Calculated properties

CdCN2 (I-42d), +1.5% biaxial strain in the (100) plane, other dimensions held
functional: PET-OMAD-S+D3(BJ) (machine-learned potential)
remark: without LO-TO splitting
highest Γ-point phonon frequency: 2055 cm-1

zinc-blende InSb (F-43m), +3.6% uniaxial strain along [110], other dimensions held
functional: PET-MAD-S 1.6 (machine-learned potential)
remark: without LO-TO splitting
highest Γ-point phonon frequency: 171 cm-1
experimental value: unstrained InSb (zinc blende, F-43m): highest zone-centre phonon = 180 cm⁻¹ (Raman spectroscopy)

ordered In0.5Ga0.25Al0.25As (Amm2, No. 38)
functional: DFT-PBEsol
remark: without LO-TO splitting
highest Γ-point phonon frequency: 336 cm-1

ordered Cs0.5Rb0.5HS (Pm, No. 6), +1.5% (100) biaxial strain, out-of-plane dimension fixed
functional: PET-OMat-S (machine-learned potential)
remark: without LO-TO splitting
highest Γ-point phonon frequency: 2602 cm-1

wurtzite-derived Mg2PN3, (100) in-plane biaxial strain of +1%
functional: DFT-PBEsol
remark: without LO-TO splitting
highest Γ-point phonon frequency: 979 cm-1

Ti4Ag3Hg (I4/mmm, No. 139)
functional: DFT-HSE06
remark: without LO-TO splitting
highest Γ-point phonon frequency: 257 cm-1

CdHgZnS3 (P3m1, No. 156)
functional: DFT-PBEsol
remark: without LO-TO splitting
highest Γ-point phonon frequency: 321 cm-1

MoCu3Al2 (P4/mmm, No. 123)
functional: DFT-PBEsol
remark: without LO-TO splitting
highest Γ-point phonon frequency: 301 cm-1

LaAlTe2 (Pm, No. 6), under uniaxial strain of -2.4% in the [001] direction
functional: DFT-r2SCAN
remark: without LO-TO splitting
highest Γ-point phonon frequency: 288 cm-1

In4GaAlN6 (P3m1)
functional: DFT-PBEsol
remark: without LO-TO splitting
highest Γ-point phonon frequency: 751 cm-1

sodium tetraselenophosphate (Pmn21, No. 31), fixed Ag3PSe4 cell
functional: DFT-HSE06
remark: without LO-TO splitting
highest Γ-point phonon frequency: 473 cm-1

Y2Se3 (C2/m), +3% biaxial strain in the (001) plane
functional: DFT-r2SCAN
remark: without LO-TO splitting
highest Γ-point phonon frequency: 215 cm-1